Calculated properties

compound & space group & case & expt. & functional & calculated bandgap [eV] \\
\hline
Na7LiB4O10 & #1 & +2% biaxial strain in the (001) plane & - & TPSS & 3.99 \\
WMoS2Se2 & #187 & +1.5% uniaxial strain along [1-100] & WMoS2Se2 (alloy, P63/mmc): optical gap 1.74 eV (nanostructure, UV-Vis absorbance) & PBE0 & 1.95 \\
CdBeSSe & P3m1 & - & - & HSE06 hybrid DFT & 1.96 \\
Pb4SeSTe2 & #123 & +1.5% shear strain between [001] and [110] & - & DFT (PBEsol) & 0.00 \\